First-principles data

* Ba2SbVO6 (Pm, #6): PBEsol ΔHf -2.30 eV per atom
* hexagonal zinc monoselenide, (11-20) facet, 8.1 Å thick layer: HSE06+D3(BJ) computed band-gap energy 3.23 eV; vs measured: bulk ZnSe (wurtzite, P63mc): band gap = 2.8 eV (0 K, direct)
* Hf3Si2 (P4/mbm), (100) surface, 10.5 Å film: PBEsol surface energy γ 2.60 J/m^2
* In2AlGaP4 (Cm, #8), (010) facet, 8.1 Å thick layer: SevenNet-l3i5 (machine-learned potential) surface energy γ 0.67 J/m^2
* HfZrO4 (hafnium zirconate) (Pmmn, #59), (100) facet, 7.1 Å thick layer: LAK electron affinity (EA) 2.07 eV
* scheelite-type rubidium pertechnetate, (001) facet, 6.5 Å thick layer: LDA (remark: doubtful: it includes the strain energy of another functional's geometry) surface energy γ 0.22 J/m^2
* wurtzite GaAs (P63mc), (10-10) surface, 17.5 Å film: LDA (remark: doubtful: it includes the strain energy of another functional's geometry) surface energy γ 0.70 J/m^2; vs measured: GaAs (zinc-blende, F-43m): surface energy = 0.86 J/m² ((110) face)
* Mg2Zn2H5F3 (Cm, #8): PBE directionally averaged hole effective mass (harmonic mean) 0.785 m0
* BaCaLiMgZn2 (Pm, #6): PBE computed band-gap energy 0.00 eV
* CaNiZnP2 (I-4m2, #119), iron substituting for nickel, 1 out of 5: PET-OMat-S (machine-learned potential) substitution energy 0.49 eV
* Ge2SiH, atomically thin sheet, Cl substitution at the outermost H sites: WC electron affinity (EA) 4.85 eV
* MnCoNi6 (P4/mmm, #123), neutral cobalt vacancy, 32-atom simulation cell: PBEsol average nearest-neighbor outward relaxation at the defect site -0.015 Å, largest displacement of a host atom 0.017 Å
* SnPt2Se6 (C2/m, #12), bromine substituting for selenium (next to 3 Pt), 1 out of 18: PET-OMAD-S (machine-learned potential) (remark: doubtful: it includes the strain energy of another functional's geometry) substitution energy 0.46 eV
* ZrGe, (10-10) film, about 10 Å thick, with Al for the outermost Ge: PBEsol (remark: doubtful) density of electronic states g(E) within roughly 0.2 eV on either side of the Fermi level 0.760 states/eV per atom
* FeNi2 (I4/mmm, #139), (100) facet, 5.0 Å thick layer: r2SCAN net magnetic moment μ 1.50 Bohr magnetons per atom
* Mg2SSe (P3m1, #156), (11-20) facet, 4.1 Å thick layer: PBE mean NN distance 2.452 Å, vertical distance between the film's topmost and bottommost nuclei 2.596 Å, minimum distance between any two atoms 2.340 Å
* rock-salt HfN (Fm-3m), (001) surface, 9.1 Å film: PBE mean NN distance 2.209 Å, vertical distance between the film's topmost and bottommost nuclei 6.928 Å, minimum distance between any two atoms 2.140 Å
* shcherbinaite (divanadium pentoxide), atomically thin sheet, 2 ML: r²SCAN+rVV10 ionization potential (IP) 9.15 eV
* TaNb2WO8 (Cmm2, #35), antimony substituting for niobium (site 2 of 2), 25% Sb doping: r2SCAN density of electronic states g(E) within roughly 0.4 eV on either side of the Fermi level 0.331 states/eV per atom
* In5P3Sb2 (R3m, #160), (11-20) facet, 6.5 Å thick layer: r2SCAN ionization potential (IP) 5.16 eV
* GeSSe (P3m1), sheet, 2 layers: LDA cleavage energy Ecl 0.19 J/m^2
* Ga2NP (R3m, #160), (11-20) facet, 5.3 Å thick layer: PBE ionization potential (IP) 5.19 eV
* GeSi5 (P-1, #2): PBE computed largest eigenvalue gap in the neighborhood of the Fermi level 0.554 eV, computed energy gap between occupied and unoccupied states 0.554 eV
* Si3Ge (P-4m2, #115): PBEsol average volume per atom 20.8 Å^3/atom
* TiNi2Al (Fm-3m), neutral Ti vacancy, 32-atom cell: r2SCAN density of electronic states g(E) within roughly 0.4 eV on either side of the Fermi level 0.733 states/eV per atom
* Ba2HfPbO6 (P4/mmm), Ni substituting for Pb, 1 in 4: PBEsol lattice parameter a 5.868 Å, unit-cell edge length c 4.184 Å, mean dopant-site bond length (CN = 6) 1.955 Å, relative change in mean atomic volume -3.696 %
* Sn2GePb (C2, #5): PBE lattice parameter a 6.504 Å, cell length b 6.491 Å, unit-cell edge length c 6.634 Å, crystal density 6.133 g/cm3, mean NN distance 2.791 Å, average bond length from Pb to its 4 closest atoms 2.926 Å
* GeTiO3, aluminum substituting for germanium in a sheet, 1 out of 6: MACE-MPA-0 (machine-learned potential) substitution energy -2.55 eV
* Sc2Ni2Sn (P4/mbm, #127): MACE-MPA-0 (machine-learned potential) average volume per atom 17.1 Å^3/atom; vs measured: volume = 17.00 Å³/atom (diffraction)
* AlB2N3 (Cmc2_1, #36), neutral interstitial nitrogen, 48-atom simulation cell: PBE largest displacement of a host atom 0.552 Å
* HfZrSe2Te2 (Pm, #6), atomically thin sheet, 1 layer thick: PBE+D3(BJ) cleavage energy Ecl 0.47 J/m^2
* MnP-type rhodium monogermanide, (001) facet, 13.0 Å thick layer: PBE surface energy γ 1.45 J/m^2